| Compound | Symmetry | Case | lab value | Functional | Remark | Result |
|---|---|---|---|---|---|---|
| omega-Ta | - | - | - | PBEsol | - | N(E) within ~0.2 eV of E_F 1.062 states/eV per atom; average Fermi velocity 4.414 10⁵ m/s; second-order elastic constant C11 304.0 GPa; second-order elastic constant C12 169.2 GPa; second-order elastic constant C13 89.87 GPa; second-order elastic constant C33 431.1 GPa |
| BaHfZn2 | P4/mmm | -2% uniaxial strain along [110] | - | LDA | - | N(E) within ~0.2 eV of E_F 0.620 states/eV per atom; average Fermi velocity 4.126 10⁵ m/s |
| PbGe4 | I-4m2 | (001) in-plane biaxial strain of +3.6%, no out-of-plane cell relaxation | - | optB88-vdW | - | N(E) within ~0.2 eV of E_F 0.196 states/eV per atom; strain energy E_s 21.13 meV per atom; average in-plane stress (σ_xx + σ_yy)/2 (tensile > 0) 3.165 GPa |
| CSi2 | P3m1 | - | - | PBEsol | - | N(E) within ~0.2 eV of E_F 0.202 states/eV per atom |
| ordered Hf0.5Ti0.5Si | P21/m | -1.6% strain applied along the [001] axis | - | PBEsol | - | N(E) within ~0.2 eV of E_F 0.265 states/eV per atom; strain energy E_s 2.266 meV per atom; longitudinal stress in uniaxial tension (+) or compression (−) -2.919 GPa |
| CuSn3 | Pm-3m | - | - | WC | - | N(E) within ~0.2 eV of E_F 0.440 states/eV per atom |
| CsCoCl3 | P63/mmc | - | ordered moment = 3.11 μB (for Co, extrapolated to 0 K, by neutron diffraction, on a single crystal) | PBE | - | N(E) within ~0.2 eV of E_F 0.755 states/eV per atom; near-E_F spin polarization -99.91 %; largest local spin magnetic moment μ_spin 2.479 μ_B |
| ordered In0.5Ga0.5P0.5Sb0.5 | P3m1 | sheared by +1.5% between the [1-100] and [11-20] axes | - | PBE+SOC | - | N(E) within ~0.2 eV of E_F 0.136 states/eV per atom |
| CoSi | Pnma | - | - | PBE | - | N(E) within ~0.2 eV of E_F 0.423 states/eV per atom; near-E_F spin polarization -17.38 %; largest local spin magnetic moment μ_spin 0.317 μ_B |
| alpha-TiO | - | - | - | GFN1-xTB (tight binding) | doubtful: it relaxed to a cell whose proportions differ from the given one's by over 8% | N(E) within ~0.2 eV of E_F 1.279 states/eV per atom |
| hcp Cu | - | - | - | PBE | - | N(E) within ~0.2 eV of E_F 0.332 states/eV per atom; average Fermi velocity 9.613 10⁵ m/s |
| MoReS4 | - | two-dimensional (2D) nanosheet | - | PBE | - | N(E) within ~0.2 eV of E_F 0.561 states/eV per atom |
| Cd2InSbO2 | I4/mmm | - | - | r2SCAN | - | N(E) within ~0.2 eV of E_F 0.122 states/eV per atom |
| ScGe2GaSe5 | P3m1 | - | - | r2SCAN | doubtful | N(E) within ~0.2 eV of E_F 0.082 states/eV per atom |
| Ru6GeSi2 | P-62m | - | - | PBE | - | N(E) within ~0.2 eV of E_F 0.890 states/eV per atom |
| MoCSi | I4mm | +1% (001) biaxial strain | - | PBEsol | - | N(E) within ~0.2 eV of E_F 0.409 states/eV per atom; average Fermi velocity 4.621 10⁵ m/s; average in-plane stress (σ_xx + σ_yy)/2 (tensile > 0) 3.402 GPa |
| LiNd2AgP4 | P-4m2 | - | - | PBE | doubtful | N(E) within ~0.2 eV of E_F 0.637 states/eV per atom; near-E_F spin polarization 67.52 % |
| CoNi3GeSi3 | Pm | +1% (010) biaxial strain | - | r²SCAN+rVV10 | - | N(E) within ~0.2 eV of E_F 0.277 states/eV per atom |
| MnCoB2 | Pmn21 | +1% strain applied along the [100] axis | - | r2SCAN | - | N(E) within ~0.2 eV of E_F 0.330 states/eV per atom; near-E_F spin polarization -47.03 %; largest local spin magnetic moment μ_spin 2.379 μ_B |
| CoPdSi2 | P4mm | - | - | PBEsol | doubtful | N(E) within ~0.2 eV of E_F 0.461 states/eV per atom |
| Pb2Ti2P3Cl3 | P-6m2 | - | - | vdW-DF-C09 | - | N(E) within ~0.2 eV of E_F 0.392 states/eV per atom |
| FeNiB2 | Amm2 | -1.5% (001) biaxial strain | - | PW91 | - | N(E) within ~0.2 eV of E_F 0.425 states/eV per atom; average Fermi velocity 3.220 10⁵ m/s; near-E_F spin polarization 7.02 %; largest local spin magnetic moment μ_spin 0.979 μ_B |
| VTaSi2 | Pmmm | at a pressure of 10 GPa | - | revPBE | - | N(E) within ~0.2 eV of E_F 0.566 states/eV per atom |
| TiW2NbSi4 | Pmm2 | - | - | r2SCAN | - | N(E) within ~0.2 eV of E_F 0.411 states/eV per atom |
| Al2Cu | C2/m | -0.5% biaxial strain in the (001) plane | - | PBE | - | N(E) within ~0.2 eV of E_F 0.292 states/eV per atom |
| AuAg2Sb2 | Aea2 | - | - | PBE | doubtful | N(E) within ~0.2 eV of E_F 0.274 states/eV per atom |
| VWO5 | I4mm | on the lattice of GeWO5 | - | PBE | - | N(E) within ~0.2 eV of E_F 0.318 states/eV per atom |
| MoPtSe4 | P-6m2 | - | - | vdW-DF-cx | - | N(E) within ~0.2 eV of E_F 0.552 states/eV per atom |
| ordered W0.25Mo0.75N | P-3m1 | - | - | LDA | - | N(E) within ~0.2 eV of E_F 0.381 states/eV per atom |
| Ag5NiSn2 | Pm | - | - | PBEsol | - | N(E) within ~0.2 eV of E_F 0.372 states/eV per atom |
| RuCu | Cmmm | - | - | MS2 | - | N(E) within ~0.2 eV of E_F 1.256 states/eV per atom; average Fermi velocity 3.642 10⁵ m/s |
| Sn2PbSi | Pmm2 | - | - | PBE | - | N(E) within ~0.2 eV of E_F 0.120 states/eV per atom |